First-principles data

| crystal | space group | system | method | remark | highest zone-center phonon [cm-1] | measured |
|---|---|---|---|---|---|---|
| zirconium sulfide (ZrS3) | #11 | -1.5% [010] uniaxial strain | r²SCAN+D3(BJ) | without LO-TO splitting | 540 | unstrained ZrS3 (monoclinic ZrS3 type, P21/m): highest zone-centre phonon = 527 cm⁻¹ (Raman spectroscopy) |
| Cd5SSe3Te | #160 | under an applied pressure of 4 GPa | DFT-r2SCAN | without LO-TO splitting | 298 | - |
| Sc2Pd3Pt | R-3m | - | DFT-r2SCAN | without LO-TO splitting | 309 | - |
| ordered PtSe1.5Te0.5 | #156 | under an applied pressure of 1 GPa | rVV10 | without LO-TO splitting | 201 | - |